First-principles data

## Cr5TaN6 (P-6m2)
PET-OMat-S (machine-learned potential) results
elastic stiffness c44: 135.1 GPa

## Ti2S3Se, 2D sheet
r²SCAN results
remark: doubtful: the gap is so narrow that the bands may be crossed or inverted
calculated smallest direct gap: 0.140 eV

## TaNb3Se8 (P2/m), +0.5% biaxial strain in the (100) plane
r²SCAN results
first-shell Nb bond distance (max.): 2.677 Å
(100) out-of-plane strain: -0.477 %

## rock-salt SnSb (Fm-3m)
GGA-PBE results
volume: 29.6 Å3/atom
lab value: volume 28.79 Å³/atom (diffraction)

## AsNbSe4 (Cmmm)
GGA-PBEsol results
volume: 24.5 Å3/atom

## Zn2Hg3CdSe6 (P3m1)
SevenNet-l3i5 (machine-learned potential) results
incompressibility: 46 GPa

## MgCdZn2O4 (Pmm2), -3% biaxial strain in the (100) plane
r²SCAN results
electron band mass: 0.22 m_e

## WSeTe (P-3m1), P-3m1 ordering, 14% unlike pairs
rev-vdW-DF2 results
remark: doubtful: the gap is so narrow that the bands may be crossed or inverted
calculated Eg: 0.14 eV

## KNiS6I (P312)
MACE-MPA-0 (machine-learned potential) results
remark: doubtful: it relaxed to a cell whose proportions differ from the given one's by over 8%
enthalpy of formation: 0.05 eV atom⁻¹

## Sn3NbSe8 (Cmmm), at 1 GPa
GGA-PBEsol results
remark: doubtful: the cells may differ in a second way, such as a distortion that only some of them made, so their differences needn't come from the stated change
average Nb-site bond length (8 nearest neighbors): 2.628 Å

## FeCo3 (Pm-3m)
GGA-PBEsol results
total magnetic moment per atom: 1.78 μB per atom

## AuYK2Cl6 (Fm-3m)
GGA-PBE results
calculated smallest direct gap: 2.507 eV

## rock salt strontium sulfide (Fm-3m)
PBE+D3(BJ) results
calculated Eg: 2.41 eV
lab value: band gap 4.1 eV

## In4P3As (Amm2)
HSE06@PBE results
calculated smallest direct gap: 1.023 eV

## AlIn2P2Sb (I-4m2), +1.5% equibiaxial strain in (001)
r²SCAN results
lowest optical-branch frequency at the BZ center (negative for an imaginary mode): 49.98 cm^-1

## Ga2Ca (P63/mmc), +2% equibiaxial strain in (0001)
r²SCAN results
lowest optical-branch frequency at the BZ center (negative for an imaginary mode): 108.7 cm^-1